Simulation summary

Calculations on ScRhO₃ in Pnma, no. 62 with DD-r2SCANH with spin-orbit coupling yield a calculated band-gap energy of 2.6 eV.

Calculations on Al₂VO₅ in Pnnm, no. 58 with HSE06 yield a calculated band-gap energy of 2.8 eV.

With QSGW, we obtain for dimagnesium silicide in Fm3̄m, no. 225 a calculated band-gap energy of 0.9 eV. As measured, Mg2Si (Fm-3m) has a band gap of 0.78 eV (0 K).

Calculations on Mg6MnO8 in Fm-3m with HSE06 yield a calculated band-gap energy of 4.5 eV.

Calculations on BaYAgSe₃ in Cmcm, no. 63 with HSE06 yield a calculated band-gap energy of 2.1 eV.

Calculations on Ca₂CdO₃ in P3̄m1, no. 164 with HSE06 yield a calculated band-gap energy of 3.9 eV.

Calculations on SrCoGe₃ in I4mm, no. 107 with r2SCAN yield a calculated band-gap energy of 0.0 eV.

With HSE06, we obtain for ordered Mg₀.₅Hg₀.₅Se in I4̄2d, no. 122 a calculated band-gap energy of 1.6 eV.

With HSE06, we obtain for α-quartz GeO2 in P3221 a calculated band-gap energy of 5.5 eV. When GeO2 (P3221) is measured, the band gap is 6.6 eV (hexagonal, quartz type).

With HSE06, we obtain for GdI4 in C2/m a calculated band-gap energy of 2.7 eV.

With HSE06, we obtain for TiSnO₄ in Cmmm, no. 65 a calculated band-gap energy of 3.5 eV.

Calculations on LiHgCl3 in Pnma with HSE06 yield a calculated band-gap energy of 3.9 eV.

Calculations on YScSe₃ in Pnma, no. 62 with HSE06 yield a calculated band-gap energy of 2.1 eV.

Calculations on ordered In₀.₇₅Ga₀.₂₅P in P4̄3m, no. 215 with DD-r2SCANH with spin-orbit coupling yield a calculated band-gap energy of 1.7 eV. Measurements on In0.75Ga0.25P (P63mc) find a band gap of 1.6 eV (nanostructure, 10 K, photoluminescence assigned to band-to-band emission).

Calculations on TmMoO4F in P21/c with HSE06 (remark: 4f levels left out) yield a calculated band-gap energy of 5.2 eV.

Calculations on Ti₂MoIn in P4/mmm, no. 123 with r2SCAN yield a calculated band-gap energy of 0.0 eV.